DFT results

When orthorhombic Ag2HgSiTe2Se2 in Fmm2, No. 42 (no spin) is calculated with r²SCANh, the computed bandgap is 0.66 eV.

When rhombohedral Bi3InS6 in R3m, No. 160 (start: r²SCAN) is calculated with GW (G0W0 from r²SCAN), the computed bandgap is 1.53 eV.

We ran DD-r²SCANH with spin-orbit coupling on β-ZnMoO4 and found that its computed bandgap is 4.01 eV. Measurements on it find a band gap of 3.17 eV (powder, diffuse reflectance).

We ran HSE06 on orthorhombic Tl2Cu2SnTe4 in Fmm2, No. 42 and found that its computed bandgap is 0.95 eV.